{"compound": "UPd₂Sn₃ intermetallic", "space_group": "P6/mmm, No. 191", "method": "DFT-HSE06", "remark": "not the ground state", "computed bandgap energy [eV]": 0.00}
{"compound": "Ti₃Te₄ (titanium telluride)", "space_group": "C2/m, No. 12", "system": "at 3 GPa", "method": "DFT-r2SCAN", "cell parameter a [Å]": 14.22, "lattice parameter b [Å]": 3.779, "c-axis length [Å]": 6.979, "crystallographic density D_x [g/cm^3]": 6.666, "mean nearest-neighbour distance [Å]": 2.733, "minimum first-shell coordination distance d_min of Ti [Å]": 2.698}
{"compound": "Al₅Sb₃Se₃", "space_group": "Pmm2, No. 25", "system": "+2.4% strain applied along the [010] axis", "method": "DFT-r2SCAN", "atomic volume [Å³ per atom]": 28.8}
{"compound": "wurtzite-derived Mg₂PN₃", "system": "ε_biax = +2.4% in the (100) plane, all other strains zero", "method": "vdW-DF-C09", "computed bandgap energy [eV]": 3.38, "expt.": "unstrained Mg2PN3 (Cmc21): band gap 5.0 eV (powder, diffuse reflectance)"}
{"compound": "C₅FeSe₅", "space_group": "C2/c, No. 15", "method": "rVV10", "CBM effective mass [m_e]": 2.81}
{"compound": "Si6CSn4Ge", "space_group": "P1", "system": "-1.5% biaxial strain in the (010) plane", "method": "DFT-r2SCAN", "atomic volume [Å³ per atom]": 22.0}
{"compound": "Y₂Pt₄InGa intermetallic", "space_group": "P3̄m1, No. 164", "method": "M06-SX", "DOS near E_F (about ±0.2 eV) [states/eV per atom]": 0.386}
{"compound": "Ag₉Cu intermetallic", "space_group": "P4/m, No. 83", "method": "PET-OMAD-S (machine-learned potential)", "elastic tensor component C44 [GPa]": 54.44, "polycrystalline Poisson's ratio ν (Hill average)": 0.351, "polycrystalline longitudinal sound velocity [km/s]": 3.990, "S-wave velocity of the polycrystalline material [km/s]": 1.910, "θ_D from elastic constants [K]": 253.2}
{"compound": "ZnCoS2", "space_group": "P-4m2", "method": "DFT-HSE06", "largest atomic spin magnetic moment [μ_B]": 2.505}
{"compound": "Ba₃Sr₃Ir₃Al₂Ga", "space_group": "Cm, No. 8", "system": "+1.6% strain applied along the [010] axis", "method": "DFT-HSE06", "computed bandgap energy [eV]": 0.00}
{"compound": "YLuTi₂O₆ (yttrium lutetium titanium oxide)", "space_group": "P3̄m1, No. 164", "method": "DFT-HSE06", "remark": "doubtful: a missing or small moment may come from starting with too little spin, or none", "computed bandgap energy [eV]": 0.00}
{"compound": "CaMoF₆ (calcium molybdenum fluoride)", "space_group": "R3̄m, No. 166", "method": "DFT-PBEsol", "formation energy [eV per atom]": -2.88}
{"compound": "Pb₂ZnMoO₆ (lead zinc molybdenum oxide)", "space_group": "I4/m, No. 87", "method": "WC", "remark": "doubtful: it includes the strain energy of another functional's geometry", "formation energy [eV per atom]": -1.66}
{"compound": "RuAg₃Co₂ intermetallic", "space_group": "P3m1, No. 156", "method": "PET-OMat-S (machine-learned potential)", "B_0 [GPa]": 136}
{"compound": "cubic Pb2ScNbO6", "space_group": "Fm-3m", "method": "DFT (LDA)", "atomic volume [Å³ per atom]": 12.8}
{"compound": "La₂Au₆Tl intermetallic", "space_group": "P3̄m1, No. 164", "system": "in the La₂Au₆Al lattice", "method": "DFT-HSE06", "DOS near E_F (about ±0.2 eV) [states/eV per atom]": 0.356, "Voigt–Reuss–Hill shear modulus [GPa]": 19.69, "VRH Young's modulus [GPa]": 55.90, "elastic tensor component C11 [GPa]": 132.7, "elastic tensor component C12 [GPa]": 95.99, "elastic tensor component C13 [GPa]": 111.2}
{"compound": "Pd₃Au intermetallic", "space_group": "Cmmm, No. 65", "method": "RPA@r2SCAN", "formation energy [eV per atom]": -0.04}
{"compound": "Sr₄Zr₃TiO₁₂ (strontium zirconium titanium oxide)", "space_group": "P4/mmm, No. 123", "system": "at 2 GPa", "method": "DFT-r2SCAN", "cell parameter a [Å]": 4.089, "c-axis length [Å]": 16.27, "crystallographic density D_x [g/cm^3]": 5.274, "mean nearest-neighbour distance [Å]": 2.183, "mean Sr-site bond distance (CN = 12) [Å]": 2.887}
{"compound": "Cu7AgIn", "space_group": "Imm2", "method": "MACE-MPA-0 (machine-learned potential)", "Voigt–Reuss–Hill shear modulus [GPa]": 37.38, "VRH Young's modulus [GPa]": 100.9, "polycrystalline Poisson's ratio ν (Hill average)": 0.350, "polycrystalline longitudinal sound velocity [km/s]": 4.261, "S-wave velocity of the polycrystalline material [km/s]": 2.045, "θ_D from elastic constants [K]": 285.6}
{"compound": "La₂CoPt₃Ge₄ (lanthanum cobalt platinum germanide)", "space_group": "P4̄m2, No. 115", "system": "AFM, alternating (110) planes", "method": "DFT-r2SCAN", "net spin moment [μB per atom]": 0.00}
{"compound": "Sc₆ZnS₂ (scandium zinc sulfide)", "space_group": "P6̄2m, No. 189", "method": "DFT-r2SCAN", "formation energy [eV per atom]": -0.85}
{"compound": "SiH4", "space_group": "C2/c", "method": "rev-vdW-DF2", "absorption edge at α = 10 μm⁻¹ [eV]": 6.615, "optical reflectivity at a wavelength of 589 nm [%]": 6.427, "real part of the complex refractive index at 589 nm": 1.679, "extinction coefficient κ (λ = 589 nm)": 0.000, "real part of the complex refractive index at 193 nm": 2.498, "extinction coefficient κ (λ = 193 nm)": 0.045}
{"compound": "YMnFeGe₂ (yttrium manganese iron germanide)", "space_group": "I4̄m2, No. 119", "method": "DFT-r2SCAN", "remark": "doubtful", "atomic volume [Å³ per atom]": 17.3}
{"compound": "C₄₂H₂₄N₁₆Te₂", "space_group": "P1̄, No. 2", "method": "TPSSh", "remark": "doubtful: the gap is so narrow that the bands may be crossed or inverted", "computed bandgap energy [eV]": 0.12}
{"compound": "karelianite (V₂O₃)", "system": "strained +3.38% in shear between [0001] and [112̄0]", "method": "PBEsol+DMFT", "maximum long-time d-shell magnetic moment in the paramagnetic phase [μ_B]": 1.679, "highest instantaneous on-site magnetic moment of the d electrons [μ_B]": 2.093, "effective mass enhancement": 4.795}
{"compound": "HfSn₂Te₆ (hafnium tin telluride)", "space_group": "C2/m, No. 12", "method": "HSE06+D3(BJ)", "remark": "doubtful", "DOS near E_F (about ±0.2 eV) [states/eV per atom]": 0.283}
{"compound": "Cs₂GaH₄F", "space_group": "P4/mmm, No. 123", "system": "in the Cs₂AlH₄F lattice", "method": "DFT-HSE06", "computed bandgap energy [eV]": 1.99}
{"compound": "Ti₃MnFe₂ intermetallic", "space_group": "P4/mmm, No. 123", "method": "DFT-PBEsol", "remark": "doubtful", "DOS near E_F (about ±0.2 eV) [states/eV per atom]": 0.584, "largest atomic spin magnetic moment [μ_B]": 0.456}
{"compound": "MoCo₃Si₄ (molybdenum cobalt silicide)", "space_group": "R3, No. 146", "system": "under biaxial strain of +0.5% in the (0001) plane", "method": "DFT-r2SCAN", "cell parameter a [Å]": 6.408, "c-axis length [Å]": 7.982, "crystallographic density D_x [g/cm^3]": 6.759, "mean nearest-neighbour distance [Å]": 2.311, "minimum first-shell coordination distance d_min of Co [Å]": 2.296, "maximum first-shell bond length around cobalt [Å]": 2.851}
{"compound": "Y₂ScGaN₄ (yttrium scandium gallium nitride)", "space_group": "Pmm2, No. 25", "method": "HSEsol", "computed minimum direct band gap [eV]": 1.532}
{"compound": "AgCuZnGeTe4", "space_group": "I-4", "system": "-2% biaxial strain in the (001) plane", "method": "SevenNet-0 (machine-learned potential)", "strain-induced change in total energy [meV per atom]": 2.483, "mean biaxial stress (tension positive) [GPa]": -0.657}
{"compound": "Hf₂SnS₄Te₂", "space_group": "P3m1, No. 156", "method": "DFT (LDA)", "DOS near E_F (about ±0.2 eV) [states/eV per atom]": 0.254}